Simulation summary

Q: What does rev-vdW-DF2 give for NbTa2Te6 in Cm (+1.5% biaxial strain parallel to (100))?
A: The density of states within about 0.2 eV of the Fermi level is 0.389 states/eV per atom.

Q: What does PBE give for sodium ferrite (NaFeO2) in C2/m?
A: The volume is 10.9 Å³/atom.
Experiment gives NaFeO2 (Pna21) a volume of 13.60 Å³/atom (diffraction).

Task: estimate the PET-OMAD-S (machine-learned potential) result for InSc7N8 in C2/m.
Answer: shear modulus (Hill average) 144.8 GPa and Young's modulus (Hill average) 348.9 GPa

Q: What does PBE give for TlSbSn2O6 in Amm2 (remark: doubtful: it includes the strain energy of another functional's geometry)?
A: The energy of formation is -1.05 eV/atom.

Task: estimate the mBJ result for GaScBa2O4F2 in I4/mmm (+1% biaxial strain parallel to (110)).
Answer: calculated smallest direct gap 4.896 eV

Task: estimate the r2SCAN0 result for HgZnSe2 in P3m1.
Answer: calculated smallest direct gap 1.181 eV

Q: What does PBEsol give for RuZrSr2O6 in I4/m (-1% biaxial strain parallel to (001))?
A: The density of states within about 0.2 eV of the Fermi level is 0.258 states/eV per atom, the spin polarisation near the Fermi level is -94.20 %, the largest spin moment on one atom is 1.052 μB, the energy relative to the unstrained cell is 2.876 meV/atom and the mean in-plane stress, positive in tension is -3.370 GPa.

Task: estimate the PBE+D3(BJ) result for NbV3S4Se4 in P-6m2.
Answer: energy of formation -0.89 eV/atom

Task: estimate the PBE result for PdNi3GeSi in Pmma (at 4.5 GPa).
Answer: density of states within about 0.4 eV of the Fermi level 0.562 states/eV per atom

Task: estimate the PBEsol result for NiTi7Si8 in Pm.
Answer: density of states within about 0.4 eV of the Fermi level 0.577 states/eV per atom

Task: estimate the PBEsol result for AlGa2ScN4 in P-42m (at 16 GPa).
Answer: lattice constant a 4.470 Å, lattice constant c 4.386 Å, density 5.066 g/cm³, mean distance to the nearest neighbour 1.892 Å, shortest distance from Ga to its first shell of neighbours 1.916 Å and longest distance from Ga to its first shell of neighbours 1.916 Å

Q: What does RPBE give for SnSiC2 in P3m1 (ordered, space group P3m1, 25% unlike pairs)?
A: The calculated band gap is 1.14 eV.